At the GGA-PBEsol level, B11 TiCu shows a cell volume per atom of 13.8 Å^3/atom. When it is measured, the volume is 14.22 Å³/atom (diffraction).